Computed values

HgCdBr₄ (R3̄m) / r²SCAN+rVV10 / volume per atom 29.1 Å³ per atom
Li₄CuZnSi₂ (P4̄m2) / DFT (r2SCAN) / volume per atom 12.9 Å³ per atom
Ge₄SiTe₅ (R3m) / r²SCAN+rVV10 / volume per atom 27.0 Å³ per atom
TlAgMn₃Te₄ (Ima2) / r²SCAN+rVV10 / volume per atom 31.1 Å³ per atom
Mg₂TaN₃ (C2/m) / DFT (r2SCAN) / volume per atom 10.4 Å³ per atom
YbFe₃NiSb₁₂ (R3̄) / DFT (r2SCAN) / volume per atom 25.1 Å³ per atom
ScHfTi (Ama2) / DFT (r2SCAN) / volume per atom 21.2 Å³ per atom
Sr₂LaO₃ (I4/mmm) / DFT (PBEsol) / volume per atom 16.6 Å³ per atom
K₂V₃O₈ (P2₁2₁2) / hybrid DFT (HSE06) / volume per atom 16.8 Å³ per atom
CaYFeO4 (Cmc21) / r²SCAN+U / volume per atom 12.4 Å³ per atom
zirconium diiodide (ZrI₂) (P6₃/mmc) / DFT (r2SCAN) / volume per atom 32.5 Å³ per atom; vs observed: ZrI2 (P21/m): volume = 31.61 Å³/atom (diffraction)
Ac₂Ge₂O₇ (P2₁2₁2₁) / DFT (r2SCAN) / volume per atom 16.2 Å³ per atom